Calculations on orthorhombic CuSi₃P₄ (Fmm2) with r²SCAN yield a reflectance (450 nm) of 38 %, a reflectance (550 nm) of 34 %, a reflectance (633 nm) of 29 % and a reflectance (650 nm) of 27 %.

Calculations on As2O3 (P21) with r2SCAN+rVV10 yield a volume of 15.9 Å³/atom. In the lab, As2O3 (P21/c) shows a volume of 16.25 Å³/atom (100 K, diffraction).

Calculations on Sr2Pd6Ge (C2/m) with HSE yield a computed band gap of 0.00 eV.

With r2SCAN+U, we obtain for monoclinic UFr₃F₇ (Cm) an electron density of states mass of 22 m_e, an effective density of conduction states at 300 K of 2.6e+21 per cm³, a distance to the next conduction band of its spin of 0.14 eV, a distance to the conduction bottom of the other spin of 0.69 eV, a hole density of states mass of 24 m_e and an effective density of valence states at 300 K of 3e+21 per cm³.

Calculations on cubic NiBiSe (P2₁3) with r²SCAN yield a quadrupole coupling size (Ni) of 0.892 MHz, a highest NQR line (Ni) of 0.446 MHz, a field gradient Vzz (Se) of 2.45 ×10²¹ V/m² and a field gradient's asymmetry (Se) of 0.00.

With r²SCAN, we obtain for hexagonal Pt₄LaB (P6/mmm) (remark: metallic, and in good metals electrons carry most of the heat) a bulk over shear modulus of 2.71, a longitudinal sound speed of 4.31 km/s, a transverse sound speed of 2.14 km/s, a mean sound speed of 2.41 km/s, a Debye temperature of 280 K and a minimum lattice thermal conductivity of 0.73 W/(m K).

With r2SCAN+rVV10 shifted to the HSE06 gap, we obtain for monoclinic In₃Na₂KCl₆ (C2/m) an onset of direct absorption at 1 per μm of 3.53 eV, a computed onset above band gap of 0.14 eV, an onset of direct absorption at 10 per μm of 3.80 eV, a direct absorption at 589 nm of 0.00 per μm and an efficiency of an ideal solar cell 0.5 μm thick by direct absorption of 1.0 %.

Calculations on fluorite-type Ga₂Au with r²SCAN yield an elastic constant (C11) of 105 GPa, an elastic constant (C12) of 80.3 GPa and an elastic constant (C44) of 25.3 GPa.